Computed values

* K8Ba7Cu8O15 (Pm): r2SCAN+U mass density 4.50 g/cm³, signed distance to the hull of all other phases (positive above) 9 meV atom⁻¹
* BAsO3 (P2_12_12_1): r²SCAN ΔE_f -1.86 eV per atom
* strontium tungstate (SrWO4) (P2_1/c), temperature: 300: PBEsol largest principal value of the PBEsol BTE lattice thermal conductivity tensor at room temperature 1.19 W/m·K, average lattice thermal conductivity of the isotopically pure crystal at room temperature (BTE, PBEsol) 1.03 W/m·K, τ_4ph⁻¹/τ_tot⁻¹ of heat-carrying modes (300 K, BTE, PBEsol) 16.5 %, MFP above which phonons contribute half of κ_L at room temperature from the Boltzmann transport equation with PBEsol 6.3 nm, a-axis lattice thermal conductivity at room temperature (BTE, PBEsol) 0.82 W/m·K, κ_L along b at room temperature (BTE, PBEsol) 1.08 W/m·K; vs measured: SrWO4 (I41/a): thermal conductivity = 3.133 W/(m K) (in the basal plane, 303.15 K, laser flash diffusivity with DSC specific heat)
* BaNb2O6 (R3m): HSE06 theoretical minimum direct band gap 3.46 eV; vs measured: BaNb2O6 (C2221): band gap = 3.84 eV (powder, diffuse reflectance)